Q: What does DFT (PBE) give for ZnSn5O6 (Cm)?
A: The density is 5.520 g/cm³, the mean nearest-neighbour (NN) spacing is 2.152 Å, the lattice parameter a is 11.48 Å, the unit-cell parameter b is 5.484 Å, the unit cell dimension c is 7.437 Å and the conventional unit cell angle β is 104.0 deg.

Task: estimate the PBEsol+D3 result for aluminium nitride (P63/mmc) (remark: without LO-TO splitting).
Answer: highest Γ-point phonon frequency 796 1/cm
As measured, AlN (F-43m) has a highest zone-centre phonon of 646 cm⁻¹ (film, infrared spectroscopic ellipsometry).

Q: What does GW (G0W0@LDA) give for RbNaSe (F-43m)?
A: The calculated energy band gap is 3.08 eV.

Q: What does DFT (PBEsol) give for Ba2ZrPbO6 (Fm-3m) (-1% (111) biaxial strain)?
A: The average volume per atom is 14.9 Å3/atom.

Task: estimate the r²SCANh result for Li2ClF (P4/mmm).
Answer: calculated direct band gap 8.114 eV

Task: estimate the MACE-MPA-0 (machine-learned potential) result for LaSc2N3 (P-3m1).
Answer: arithmetic mean of the Voigt and Reuss shear moduli 106.7 GPa, Hill-averaged Young's modulus 263.4 GPa, elastic constant C11 290.1 GPa, elastic constant C12 88.26 GPa, elastic constant C13 96.49 GPa and elastic constant C33 355.0 GPa

Q: What does DFT-LDA give for Mg5In (P-62m) (uniaxially strained by -0.75% along [0001])?
A: The average volume per atom is 22.2 Å3/atom.

Q: What does DFT (PBE) give for MgCd3S4 (Amm2) (uniaxially strained by -1.5% along [001])?
A: The strain energy is 0.529 meV per atom and the stress along the uniaxial loading direction (positive for tension) is -0.406 GPa.

Q: What does Tersoff (force field) give for α-cristobalite silicon(IV) oxide (uniaxially strained by -1% along [001])?
A: The strain energy is 0.224 meV per atom and the stress along the uniaxial loading direction (positive for tension) is -0.468 GPa.

Task: estimate the optB88-vdW result for CuGaSiO4 (Cc) (+3% (001) biaxial strain).
Answer: conduction-band effective mass 1.46 m_e

Q: What does SevenNet-l3i5 (machine-learned potential) give for Ta2Al3C4 (P63/mmc)?
A: The lowest optical phonon frequency at Γ (imaginary shown as negative) is -142.6 1/cm.

Q: What does PBE+D3(BJ) give for HfZr3S2Se6 (Pm) (uniaxially strained by -1.5% along [010])?
A: The lattice parameter a is 6.429 Å, the unit-cell parameter b is 3.652 Å, the unit cell dimension c is 12.01 Å, the density is 5.832 g/cm³, the mean nearest-neighbour (NN) spacing is 2.609 Å and the minimum first-shell distance around Hf is 2.528 Å.

Task: estimate the DFT (PBEsol) result for CeIr5 (P6/mmm) (at 20 GPa).
Answer: calculated energy band gap 0.00 eV
Experiment gives CeIr5 (P6/mmm) at ambient pressure a band gap of 0 eV (a metal, no gap).

Q: What does GLLB-SC give for Mo4SeTe7 (Pm) (+1.5% (001) biaxial strain)?
A: The calculated energy band gap is 0.89 eV.

Q: What does DFT (PBE) give for CuZnS2 (Pmc21) (-0.75% uniaxial strain along [100])?
A: The electronic density of states near the Fermi level (within about 0.2 eV) is 0.659 states/eV per atom, the strain energy is 0.193 meV per atom and the stress along the uniaxial loading direction (positive for tension) is -0.473 GPa.

Task: estimate the DFT-LDA result for TlAsGe2N4 (I-4) (pressurized to 4 GPa).
Answer: average volume per atom 13.1 Å3/atom

Task: estimate the DFT-LDA result for TiAlO3 (R3c).
Answer: average volume per atom 9.3 Å3/atom

Task: estimate the DFT-LDA result for Ba3SrTe4 (Pm-3m) (uniaxially strained by +1% along [110]).
Answer: average volume per atom 39.4 Å3/atom

Task: estimate the r2SCAN meta-GGA result for hafnium(IV) silicate (P-421m).
Answer: calculated energy band gap 3.69 eV
In the lab, HfSiO4 (amorphous) shows a band gap of 6.0 eV.

Q: What does PET-MAD-S 1.6 (machine-learned potential) give for In4PAs2Sb (Pm)?
A: The incompressibility is 54 GPa.

Task: estimate the GW (G0W0@PBE) result for RbCaScN2 (P-4m2).
Answer: calculated direct band gap 1.885 eV

Task: estimate the DFT (PBE) result for Pb3SnTi2O9 (P4mm).
Answer: conduction-band effective mass 0.53 m_e

Q: What does DFT (PBE) give for Eu2HgBi (Fm-3m)?
A: The enthalpy of formation is -0.73 eV per atom.

Task: estimate the DFT (PBEsol) result for GeSc2Se2Te2 (I-4m2) (pressurized to 1 GPa).
Answer: calculated energy band gap 0.00 eV